compound; symmetry; system; functional; remark; volume [Å³/atom]; lab value
YInPbCl6; P312; -; GGA-PBEsol; -; 32; -
Sc3As2Se; P-3m1; -; LDA; -; 19; -
IrNi3Ag4; R3m; -; GGA-PBEsol; -; 14; -
ScTe; P63/mmc; +1% biaxial strain in the (0001) plane; r²SCAN; -; 26; unstrained ScTe (P63/mmc): volume 24.71 Å³/atom (293 K, diffraction)
Pb3GeS2Se2; Cmmm; -; GGA-PBEsol; -; 25; -
Ag2HgSiSe3Te; Cm; -; GGA-PBEsol; -; 26; -
CaFeAs2O6; R3; -; GGA-PBEsol; -; 13; -
Ag7Pb3; C2/m; -; HSE06; -; 21; -
CsZnBi; P4/nmm; -; r²SCAN; -; 36; -
Ru2Ir9Co; P4/mmm; (100) biaxial strain, ε = -0.5%; GGA-PBEsol; -; 14; -
Ti8Rh; I4/mmm; under an applied pressure of 12 GPa; GFN1-xTB (tight binding); doubtful: it relaxed to a cell whose proportions differ from the given one's by over 8%; 16; -
PdAg6Au2In3; P3m1; -; MACE-MPA-0 (machine-learned potential); -; 19; -
Ti5Ni4Al; P4/mmm; -; GGA-PBEsol; -; 14; -
PdCu2Si; P4/mmm; -; GGA-PBEsol; -; 12; -
Y2H2BrI3; P-3m1; P-3m1 order with 5% unlike pairs; r²SCAN+D3(BJ); -; 25; -
Ba2WInO6; Fm-3m; -; rSCAN; -; 14; -